[HSE06 with spin-orbit coupling where it matters, averaged at 300 K, over all directions] GeSeS (P42mc), carriers: holes: average hole effective mass (HSE06) = 0.78 m₀
[r²SCAN+U] Sr3WO6 (Pnma, no. 62): elastic shear modulus = 54 GPa, elastic modulus (E) = 137 GPa
[HSE06] Al5C3N (P6_3/mmc, no. 194): computed direct gap Eg^dir = 3.07 eV
[r2SCAN] Nd3Ni2TaO9 (P2_1/c, no. 14) (remark: 4f moments left out): total magnetic moment per atom = 0.00 Bohr magnetons per atom
[HSE06] Ba3Y4O9 (R32, no. 155): computed direct gap Eg^dir = 4.79 eV [expt.: Ba3Y4O9 (R3): band gap = 5.59 eV (powder, diffuse reflectance)]
[G₀W₀@r²SCAN, before the exciton] GeTe2Se2S6O18F6 (P-1, no. 2): computed QP gap Eg (G₀W₀, no e–h interaction) = 3.66 eV
[r2SCAN] Co3Zn (Pm-3m, no. 221): bulk modulus K = 170 GPa
[r²SCAN+rVV10] Li2PbSnBi5Sb (R3m, no. 160): bulk modulus K = 34 GPa